First-principles data

DFT-r2SCAN run on Hg3S2Se (space group P63mc), +3% biaxial strain in the (0001) plane, other dimensions held finished: calculated band gap Eg = 0.00 eV
DFT (LDA) run on PdS2 (space group Pnnm), +3.6% biaxial strain in the (100) plane finished: calculated band gap Eg = 0.00 eV [experiment: unstrained PdS2 (Pbca): band gap = 0.7 eV]
DFT-HSE06 run on Ga1 N5 Sc4 (space group I4̄m2) finished: calculated band gap Eg = 3.39 eV
DFT (LDA) run on Al1 Mg2 Si2 (space group Immm), uniaxial [010] strain of -1.6% finished: calculated band gap Eg = 0.00 eV
HSE12+SOC run on Ti4Ir2Si3Ge (space group Cm) finished: calculated band gap Eg = 0.00 eV
SG4 run on Hg2Ge2PAs3 (space group C2), +0.5% biaxial strain in the (001) plane finished: calculated band gap Eg = 0.00 eV
B3PW91 run on Ni1 Pt2 Si3 Ti3 (space group P3m1), uniaxial [112̄0] strain of -1% finished: calculated band gap Eg = 1.75 eV
DFT-r2SCAN run on Mg1 O16 P4 Sn2 Zn1 (space group C2/m), +3% biaxial strain parallel to (001), zero out-of-plane strain finished: calculated band gap Eg = 3.29 eV
DD-RSH-CAM run on Cd1 Co1 Cs1 H6 (space group P312), at 3 GPa finished: calculated band gap Eg = 4.62 eV
GLLB-SC run on Cl4 Ga1 Hg1 (space group P1̄), at 4 GPa finished: calculated band gap Eg = 4.25 eV
DFT-r2SCAN run on Fe4CoNi3 (space group P4/mmm) finished: calculated band gap Eg = 0.00 eV
DFT-r2SCAN run on Cu1 Ni1 S3 Sb1 (space group P2₁2₁2₁), (001)-plane biaxial strain: -1% finished: calculated band gap Eg = 0.47 eV
DD-RSH-CAM run on C₁₀H₁₀Cl₂HgN₆O₂ (space group P1̄), at 3 GPa finished: calculated band gap Eg = 4.86 eV
DFT (LDA) run on Sn (space group R3̄m) finished: calculated band gap Eg = 0.00 eV [experiment: Sn (α (gray tin), Fd-3m): band gap = 0.0 eV (zero-gap)]
revTPSS run on Al9 Ni1 Ru2 Ti4 (space group P4mm) finished: calculated band gap Eg = 0.00 eV
r2SCAN+rVV10 run on Al2 La1 O6 Ti1 (space group P4/mmm) finished: calculated band gap Eg = 0.00 eV